{"formula": "OsP2", "sg": "No. 58", "case": "lattice parameters set to OsAs2 values", "xc": "DFT (PBE)", "remark": "doubtful", "mean electronic relative permittivity": 20.99}
{"formula": "V3Mn3Sn2", "sg": "No. 6", "case": "under uniaxial strain of +1% in the [010] direction", "xc": "DFT (PBE)", "remark": "doubtful", "magnetic moment [μB/atom]": 0.6}
{"formula": "TaNb6N7", "sg": "No. 148", "xc": "r2SCAN meta-GGA", "volume [Å³/atom]": 11}
{"formula": "NbMoS4", "case": "2D slab, uniaxially strained in-plane by -0.75%, normal to a shortest lattice vector", "xc": "DFT (PBEsol)", "transverse strain in the plane [%]": 0.191}
{"formula": "Sn2TeS", "sg": "P4/mmm", "xc": "r2SCAN meta-GGA", "density [g/cm³]": 5.734, "mean distance to the nearest neighbour [Å]": 3.062, "lattice constant a [Å]": 4.330, "lattice constant c [Å]": 6.132, "mean distance from the Sn site to its 6 nearest neighbours [Å]": 3.063}
{"formula": "LaCoAsO", "sg": "P4/nmm", "case": "at 4 GPa", "xc": "r2SCAN meta-GGA", "density of states within about 0.2 eV of the Fermi level [states/eV per atom]": 0.261, "spin polarisation near the Fermi level [%]": 34.27, "largest spin moment on one atom [μB]": 0.620}
{"formula": "sphalerite-type CdTe", "case": "under uniaxial strain of +0.5% in the [001] direction", "observed": "unstrained CdTe (F-43m): highest zone-centre phonon = 141 cm⁻¹ (Raman scattering)", "xc": "r2SCAN meta-GGA", "remark": "without LO-TO splitting", "highest zone-center phonon [cm-1]": 137}
{"formula": "Li2BiNbO6", "sg": "No. 148", "case": "at a pressure of 8 GPa", "xc": "HSE06@PBE", "calculated band gap [eV]": 3.1}
{"formula": "TaSTe", "case": "2D slab", "xc": "DFT (PBE)", "lowest optical phonon at the zone centre (negative if imaginary) [cm⁻¹]": 113.5}
{"formula": "GeSi7C8", "sg": "P3m1", "case": "-1% uniaxial strain along [0001]", "xc": "PET-OMAD-S+D3(BJ) (machine-learned potential)", "volume [Å³/atom]": 10}
{"formula": "Bi2O2Te", "sg": "No. 160", "xc": "rev-vdW-DF2", "formation energy [eV/atom]": -0.8}
{"formula": "PdNiGe2", "sg": "No. 31", "xc": "DFT (PBEsol)", "density of states within about 0.2 eV of the Fermi level [states/eV per atom]": 0.308}
{"formula": "PtTe", "sg": "R-3m", "case": "-1.2% biaxial strain in the (10-10) plane", "observed": "unstrained PtTe (R-3m): volume = 22.65 Å³/atom (diffraction)", "xc": "r2SCAN+D3(BJ)", "volume [Å³/atom]": 22}
{"formula": "BaSnS3", "sg": "No. 74", "xc": "MACE-MPA-0 (machine-learned potential)", "formation energy [eV/atom]": -1.0}
{"formula": "bcc W", "observed": "bulk modulus = 311 GPa (293 K)", "xc": "DFT (PBEsol)", "bulk modulus [GPa]": 326}
{"formula": "GeSi5C5Sn", "sg": "No. 8", "xc": "DFT (PBE)", "remark": "doubtful: it includes the strain energy of another functional's geometry", "formation energy [eV/atom]": 0.3}
{"formula": "monoclinic InVO4", "sg": "No. 12", "xc": "DFT (PBEsol)", "lowest optical phonon at the zone centre (negative if imaginary) [cm⁻¹]": 37.89, "mean electronic relative permittivity": 4.115, "long-wavelength refractive index (mean over directions)": 2.029}
{"formula": "BaAu5", "sg": "No. 191", "observed": "volume = 21.23 Å³/atom (diffraction)", "xc": "DFT (PBEsol)", "volume [Å³/atom]": 22}
{"formula": "ordered Ge0.375Si0.625", "sg": "No. 8", "case": "under uniaxial strain of +3% in the [100] direction", "xc": "DFT (PBEsol)", "longest distance from Si to its first shell of neighbours [Å]": 2.443, "mean transverse strain [%]": -0.506}
{"formula": "TiMoN2", "sg": "No. 187", "xc": "DFT (PBE)", "density of states within about 0.2 eV of the Fermi level [states/eV per atom]": 0.600, "mean Fermi velocity [10⁵ m/s]": 2.547, "Drude plasma energy (mean over directions) [eV]": 3.657, "Drude plasma energy (in the basal plane) [eV]": 3.929, "Drude plasma energy (along c) [eV]": 3.042, "resistivity times mean free path, ρλ (mean over directions) [10⁻¹⁶ Ω m²]": 10.65}
{"formula": "BaSnO2", "sg": "No. 160", "xc": "SevenNet-0 (machine-learned potential)", "volume [Å³/atom]": 22}
{"formula": "NaLaSn2O6", "sg": "P4/mmm", "case": "at 12 GPa", "xc": "PET-OMAD-S (machine-learned potential)", "shear modulus (Hill average) [GPa]": 94.53, "Young's modulus (Hill average) [GPa]": 246.1, "elastic constant C11 [GPa]": 407.4, "elastic constant C12 [GPa]": 101.2, "elastic constant C13 [GPa]": 113.3, "elastic constant C33 [GPa]": 391.2}
{"formula": "ZrVSi4", "sg": "No. 3", "xc": "LAK", "remark": "doubtful: it includes the strain energy of another functional's geometry", "formation energy [eV/atom]": -0.3}
{"formula": "ordered Cd0.5Zn0.5O", "sg": "No. 8", "case": "initial space group Cm, form 2", "xc": "WC", "volume [Å³/atom]": 14}
{"formula": "ordered InSb0.25As0.75", "sg": "No. 215", "xc": "r2SCAN+D3(BJ)-ATM", "bulk modulus [GPa]": 55}
{"formula": "sinoite (Si2N2O)", "case": "under uniaxial strain of +1.2% in the [010] direction", "observed": "unstrained Si2N2O (Cmc21): volume = 11.70 Å³/atom (diffraction)", "xc": "DFT (PBE)", "volume [Å³/atom]": 12}
{"formula": "ZnO", "sg": "No. 123", "case": "under biaxial strain of -2.4% in the (001) plane", "observed": "unstrained ZnO (P63mc): band gap = 3.2 eV (bulk)", "xc": "HSE06 hybrid DFT", "remark": "doubtful: the step to a band edge, which was taken from another method's bands, may not hold here", "calculated band gap [eV]": 1.3}
{"formula": "Hg4S3Te", "sg": "I-42m", "case": "+1.2% biaxial strain in the (001) plane", "xc": "PET-MAD-S 1.6 (machine-learned potential)", "energy relative to the unstrained cell [meV/atom]": 0.811, "mean in-plane stress, positive in tension [GPa]": 0.401}
{"formula": "MnFeCo6", "sg": "P4/mmm", "xc": "MEAM (force field)", "shear modulus (Hill average) [GPa]": 76.62, "Young's modulus (Hill average) [GPa]": 203.9, "elastic constant C11 [GPa]": 325.8, "elastic constant C12 [GPa]": 111.2, "elastic constant C13 [GPa]": 166.9, "elastic constant C33 [GPa]": 264.1}
{"formula": "LuHgAlC2", "sg": "No. 115", "xc": "HSE06@PBE", "calculated smallest direct gap [eV]": 1.311}
{"formula": "GaPO4", "sg": "No. 82", "case": "lattice parameters set to AlPO4 values", "xc": "SevenNet-0 (machine-learned potential)", "remark": "without LO-TO splitting", "highest zone-center phonon [cm-1]": 1005}
{"formula": "BaCdBiF", "sg": "No. 129", "xc": "PET-MAD-S 1.6 (machine-learned potential)", "elastic constant C44 [GPa]": 20.05, "Poisson's ratio (Hill average)": 0.293, "longitudinal speed of sound in a polycrystal [km/s]": 2.813, "transverse speed of sound in a polycrystal [km/s]": 1.521, "elastic Debye temperature [K]": 168.5}